Crystal  Space group  Case  measured  Theory  Remark  Result
SrTl2P2 (strontium thallium phosphide)  No. 194  -  -  DFT (PBEsol)  -  incompressibility 48 GPa
Pd-Ni-Ag compound Pd9NiAg2  No. 123  biaxially strained by -3% in the (001) plane  -  DFT (PBEsol)  doubtful: the k-mesh, or the interpolation on it, may be too coarse  net magnetic moment μ 0.11 μB per atom
Ga3N2P  No. 155  -  -  HSE12s  -  effective mass of electrons 0.27 m_0
C12H6Se6  C2/c  at 8 GPa  C12H6Se6 (C2/c) at ambient pressure: volume = 16.01 Å³/atom (295 K, diffraction)  HSE06+D3(BJ)  doubtful: the cell isn't fully relaxed  average volume per atom 11.2 Å³/atom
Cd2PtO4 (cadmium platinum oxide)  No. 65  -  -  WC  -  incompressibility 125 GPa
Cu2ZnGeTe4  I-4  at 4.5 GPa  -  DFT (PBEsol)  -  average volume per atom 24.8 Å³/atom
Hf2Zr2S7Se  No. 156  -  -  rev-vdW-DF2  -  average volume per atom 22.5 Å³/atom
Ca3Bi3As2PS3  No. 8  -  -  DFT (r2SCAN)  -  average volume per atom 25.6 Å³/atom
Sb3AuO6  No. 10  -  -  hybrid DFT (HSE06)  -  computed electronic band gap 1.19 eV
Ga4Al2As3Bi3  No. 156  -  -  PET-OMAD-S (machine-learned potential)  -  average volume per atom 27.0 Å³/atom
ScCuTe2 (scandium copper telluride)  No. 166  -  -  SG4  -  enthalpy of formation -0.62 eV/atom
Ti-Ta-Mo compound Ti2TaMo  No. 123  -  -  EAM (force field)  -  isotropic shear modulus μ (Hill approximation) 65.93 GPa; E_VRH 174.0 GPa; second-order elastic constant C11 207.8 GPa; second-order elastic constant C12 136.4 GPa; second-order elastic constant C13 135.8 GPa; second-order elastic constant C33 219.3 GPa
Mg-Nb-Ni compound MgNbNi2  No. 225  -  -  PET-OMat-S (machine-learned potential)  -  isotropic shear modulus μ (Hill approximation) 55.82 GPa; E_VRH 148.3 GPa; second-order elastic constant C11 190.2 GPa; second-order elastic constant C12 120.6 GPa; second-order elastic constant C44 76.63 GPa; Poisson's ratio ν_H in the Hill approximation 0.328
Mn-Co-Fe compound MnCo4Fe4  No. 139  -  -  DFT (PBEsol)  doubtful  electronic density of states near the Fermi level (within about 0.2 eV) 1.426 states/eV per atom; near-E_F spin polarization -11.04 %; isotropic shear modulus μ (Hill approximation) 150.5 GPa; E_VRH 350.1 GPa; second-order elastic constant C11 415.2 GPa; second-order elastic constant C12 0.35 GPa
Pt3Te2 (platinum telluride)  No. 155  -  -  mBEEF  doubtful: it includes the strain energy of another functional's geometry  enthalpy of formation -0.38 eV/atom
NaTi2O4 (sodium titanium oxide)  No. 227  -  -  hybrid DFT (HSE06)  -  computed electronic band gap 0.00 eV